{"compound": "Ga2O3", "space_group": "Pbcn", "system": "(001) surface", "method": "r²SCAN", "γ_surf [J m⁻²]": 1.4}
{"compound": "hexagonal Cr3Ta2Si", "space_group": "P63/mmc", "method": "r²SCAN+rVV10", "bulk modulus B0 [GPa]": 261}
{"compound": "orthorhombic PtHf6C4", "space_group": "Cmcm", "method": "r²SCAN+rVV10", "remark": "without scattering by electrons; metallic, and in good metals electrons carry most of the heat; the lattice part leaves out scattering by electrons, so may be too high", "BTE-calculated LTC along the a axis at 300 K using r2SCAN [W m-1 K-1]": 22.10, "b-axis κl at T = 300 K obtained by solving the BTE with the r²SCAN functional [W m-1 K-1]": 13.50, "lattice contribution to the c-axis thermal conductivity at 300 K from Boltzmann transport theory at the r2SCAN level [W m-1 K-1]": 9.04, "direction-averaged phonon thermal conductivity of the isotopically pure crystal at 300 K from the Boltzmann transport equation with r2SCAN [W m-1 K-1]": 15.73, "r2SCAN-BTE phonon thermal conductivity at 300 K, maximised over all directions [W m-1 K-1]": 22.10}
{"compound": "tetragonal PbTl4Se3", "space_group": "I4/mcm", "method": "HSE", "remark": "without spin-orbit coupling", "calculated E_gap [eV]": 0.1, "expt.": "PbTl4Se3 (tetragonal, P4/ncc): band gap 0.34 eV (single crystal, ellipsometry / UV-vis diffuse reflectance)"}
{"compound": "cubic Cu2LiSi(111) surface", "space_group": "Fm-3m", "method": "r²SCAN", "γ_surf [J m⁻²]": 1.1}
{"compound": "monoclinic Cr3Cs2Te6(131) surface", "space_group": "C2/m", "method": "r²SCAN", "γ_surf [J m⁻²]": 0.3}
{"compound": "cubic AlOs(110) surface", "space_group": "Pm-3m", "method": "GGA-PBEsol", "γ_surf [J m⁻²]": 2.7}
{"compound": "rhombohedral SnTm2Te", "space_group": "R-3m", "method": "r²SCAN+rVV10", "mass density [g cm⁻³]": 8.49, "signed distance to the hull of all other phases (positive above) [meV atom⁻¹]": 10, "density of states at the Fermi level [per eV per atom]": 0.16}
{"compound": "cubic MgNd6S8", "space_group": "Fm-3m", "method": "r²SCAN", "ħω_p (r²SCAN) [eV]": 4.65, "r2SCAN square-wire resistivity ρ (w = 8 nm, T = 300 K) [μΩ cm]": 38.8, "phonon contribution to the electrical resistivity at 77 K (Ziman formula) [μΩ cm]": 4.24, "Drude relaxation time at 300 K (r2SCAN) [fs]": 9.1, "phonon-limited (1/ρ)(dρ/dT) at T = 300 K from r2SCAN [% per K]": 0.360, "resistivity ratio of the least conductive to the most conductive direction at the r2SCAN level": 1.00}
{"compound": "trigonal V3K3O8", "space_group": "P-3m1", "method": "r²SCAN+U", "mass density [g cm⁻³]": 3.25, "signed distance to the hull of all other phases (positive above) [meV atom⁻¹]": -18}
{"compound": "rhombohedral VGaF6", "space_group": "R-3", "method": "r²SCAN+U", "cell volume per atom [Å³ per atom]": 12}
{"compound": "tetragonal ZnSmAsO", "space_group": "P4/nmm", "method": "r²SCAN", "mass density [g cm⁻³]": 7.11, "signed distance to the hull of all other phases (positive above) [meV atom⁻¹]": -72}
{"compound": "Y4CoCu3", "space_group": "Pmm2", "method": "r²SCAN, for the best-conducting or the mean polarisation", "remark": "above a zero of ε1 at 2.80 eV that is too damped to count", "ħω_p of the lowest plasmon (most conductive polarisation or polarisation average) [eV]": 12.54}
{"compound": "rhombohedral bismuth telluride", "space_group": "R-3m", "method": "Boltzmann equation in r²SCAN+rVV10", "wave-like tunneling fraction of the lattice thermal conductivity at 300 K from the Boltzmann transport equation with r2SCAN [%]": 5.00, "lattice thermal conductivity anisotropy ratio κ_max/κ_min at 300 K (BTE, r2SCAN)": 2.99, "minimum over directions of the lattice thermal conductivity κl at 300 K from r2SCAN Boltzmann transport [W m-1 K-1]": 0.74, "mean ratio of phonon line width to phonon frequency at 300 K (DFT-BTE, r2SCAN) [%]": 2.10, "r2SCAN BTE lattice thermal conductivity at 300 K, averaged over x, y and z [W m-1 K-1]": 1.72, "expt.": "thermal conductivity 3 W/(m K)"}
{"compound": "monoclinic NiEr2Ge", "space_group": "P21/m", "method": "r²SCAN", "mass density [g cm⁻³]": 9.31, "signed distance to the hull of all other phases (positive above) [meV atom⁻¹]": 28, "density of states at the Fermi level [per eV per atom]": 0.23}
{"compound": "tetragonal Co4Ca2Ge3P", "space_group": "P4mm", "method": "r²SCAN, with independent particles", "extinction coefficient k of the film at 365 nm": 2.34, "index of refraction of the film at 365 nm": 2.46}
{"compound": "monoclinic Zr4N5", "space_group": "C2/m", "method": "r²SCAN", "ħω_p (r²SCAN) [eV]": 2.76, "r2SCAN square-wire resistivity ρ (w = 8 nm, T = 300 K) [μΩ cm]": 70.6, "ρph(77 K) from Ziman's formula with r2SCAN [μΩ cm]": 7.21, "τ_Drude(300 K) [fs]": 7.08, "phonon-limited (1/ρ)(dρ/dT) at T = 300 K from r2SCAN [% per K]": 0.455, "resistivity ratio of the least conductive to the most conductive direction at the r2SCAN level": 4.78}
{"compound": "orthorhombic Bi2Sc5", "space_group": "Cmcm", "method": "r²SCAN, for the best-conducting or the mean polarisation", "remark": "above a zero of ε1 at 0.66 eV that is too damped to count", "ħω_p of the lowest plasmon (most conductive polarisation or polarisation average) [eV]": 13.93}
{"compound": "orthorhombic Ga3Fe5(010) surface", "space_group": "Cmmm", "method": "r²SCAN", "γ_surf [J m⁻²]": 1.7}
{"compound": "orthorhombic Nb3SiC", "space_group": "Cmcm", "method": "r²SCAN", "electrical resistivity due to phonon scattering at 300 K along the least resistive direction [μΩ cm]": 24.74}
{"compound": "tetragonal TiBa3O5", "space_group": "I4/mcm", "method": "HSE", "calculated E_gap [eV]": 4.2}
{"compound": "trigonal TiZr2C3", "space_group": "P-3m1", "method": "r²SCAN", "r2SCAN resistivity of a square wire of width 8 nm at 300 K, including any spin-orbit correction [μΩ cm]": 49.7, "Drude relaxation time at 300 K (r2SCAN, with any spin-orbit correction) [fs]": 23.6, "phonon contribution to the electrical resistivity at 77 K (Ziman formula) [μΩ cm]": 0.87, "bare plasma frequency from the r2SCAN functional, after any correction for spin-orbit effects [eV]": 3.45, "d ln ρe-ph/dT at T = 300 K (r2SCAN, SOC-corrected where applicable) [% per K]": 0.508, "resistivity anisotropy ρ_max/ρ_min (r2SCAN, with any spin-orbit correction)": 1.11}
{"compound": "monoclinic MnCuTeO6", "space_group": "Pc", "method": "r²SCAN+U", "net magnetic moment μ [Bohr magnetons per atom]": 0.2}
{"compound": "orthorhombic Be2CdSe3", "space_group": "Fdd2", "method": "r²SCAN+rVV10", "cell volume per atom [Å³ per atom]": 20}
{"compound": "rhombohedral Hf6ON", "space_group": "R-3", "system": "temperature: 300, mass of: O, mass: 100.0", "method": "Boltzmann equation in r²SCAN, with O's mass set to 100", "remark": "without scattering by electrons; metallic, and in good metals electrons carry most of the heat; the lattice part leaves out scattering by electrons, so may be too high", "κl,b (300 K, BTE, r2SCAN, mass substitution on one element) [W m-1 K-1]": 10.49, "r²SCAN Boltzmann transport lattice thermal conductivity κ_lat along c at 300 K with an artificial mass for one element [W m-1 K-1]": 12.75}
{"compound": "tetragonal PtCoSc4", "space_group": "I422", "method": "r²SCAN", "net magnetic moment μ [Bohr magnetons per atom]": 0.3}
{"compound": "epsilon-tantalum nitride", "space_group": "P-62m", "method": "r²SCAN", "G [GPa]": 199.2, "E-modulus [GPa]": 497, "expt.": "Young's modulus 575.65 GPa (ε, 293 K)"}
{"compound": "rhombohedral BeZn3S4", "space_group": "R3m", "method": "r²SCAN", "electronic part of the relative permittivity (εel)": 5.30, "minimum optical phonon frequency at q = 0 [cm⁻¹]": 61, "highest zone-centre vibrational frequency including the LO shift [cm⁻¹]": 621, "average frequency of the IR-active modes [cm⁻¹]": 273}
{"compound": "trigonal InGeO3", "space_group": "P-31m", "method": "DD-RSH-CAM with spin-orbit coupling", "calculated DD-RSH-CAM direct–fundamental gap difference Eg,dir − Eg [eV]": 0.28}
{"compound": "hexagonal Mg2Y6BaO12", "space_group": "P-6", "method": "r²SCAN", "mass density [g cm⁻³]": 5.18, "signed distance to the hull of all other phases (positive above) [meV atom⁻¹]": 183, "energy of cohesion [eV per atom]": 6.48}
{"compound": "orthorhombic Cu4Pd(131) surface", "space_group": "Cmmm", "method": "r²SCAN", "work function [eV]": 4.7}
{"compound": "hexagonal MoNbS4", "space_group": "P-6m2", "method": "rev-vdW-DF2", "net magnetic moment μ [Bohr magnetons per atom]": 0.0}